Computed values

Ag3PO4 (space group I-42m) | OFR2 (remark: doubtful: the gap is so narrow that the bands may be crossed or inverted) | calculated smallest direct gap 0.687 eV
BaCr2O5 (space group Pmmn) | hybrid DFT (HSE06) | calculated smallest direct gap 2.809 eV | hole mass (harmonic mean over directions) 2.224 m_e | largest spin moment on one atom 1.645 μB
Zr3TiS8 (space group R-3m), under an applied pressure of 1 GPa | DFT (r2SCAN) | calculated smallest direct gap 0.753 eV
Rb2SiH6 (space group Fm-3m), biaxially strained by -2% in the (111) plane | rSCAN | calculated smallest direct gap 2.846 eV
IF5 (space group Cmc21), under an applied pressure of 1 GPa | CAM-B3LYP | calculated smallest direct gap 9.561 eV
S (space group P-1) | HSE06+D3(BJ) | calculated smallest direct gap 3.359 eV
Sr2TeSeV4O16 (space group C2/m), under an applied pressure of 3 GPa | hybrid DFT (HSE06) | calculated smallest direct gap 2.320 eV
SnC (space group R3m) | r2SCANh | calculated smallest direct gap 1.647 eV
SiO2 (space group P21/c), biaxially strained by -2% in the (001) plane | PBEsol0 | calculated smallest direct gap 8.285 eV; vs observed: unstrained SiO2 (P42/mnm): optical gap = 8.75 eV (single crystal, 290 K, optical absorption threshold)
CuNbO3 (space group C2/m) | DFT-PBEsol | calculated smallest direct gap 1.158 eV; vs observed: smallest direct gap = 2.09 eV (powder, diffuse reflectance)
Sn2Cd3S3Se2 (space group R3m) | hybrid DFT (HSE06) | calculated smallest direct gap 1.350 eV
Y2ScAlO6 (space group R-3), -0.8% uniaxial strain along [0001] | DFT-PBEsol | calculated smallest direct gap 4.288 eV